DFT (r2SCAN) gives Dy2Ti2O7 [Fd-3m] a bulk modulus of 208 GPa. As measured, Dy2Ti2O7 (Fd-3m) has a bulk modulus of 197 GPa (single crystal, resonant ultrasound spectroscopy).

DFT (r2SCAN) predicts that orthorhombic C1 Ge1 Nb3 [Cmcm, #63] has a bulk modulus of 220 GPa.

r2SCAN+rVV10 predicts that tetragonal Bi1 Hg1 Li2 [I4/mmm, #139] has a bulk modulus of 38 GPa.

r2SCAN+rVV10 gives rhombohedral Al1 O6 Sc3 [R-3, #148] a bulk modulus of 197 GPa.

r2SCAN+rVV10 predicts that tetragonal Gd5 Ni2 Sb1 [I4/mcm, #140] has a bulk modulus of 60 GPa.

r2SCAN+rVV10 predicts that kesterite Cu2BeSnS4 has a bulk modulus of 86 GPa.

r2SCAN+rVV10 predicts that tetragonal Ba5 Cd1 Zn2 [I4/mcm, #140] has a bulk modulus of 17 GPa.

DFT (r2SCAN) gives Sc2RuAl3 [P63/mmc] a bulk modulus of 119 GPa.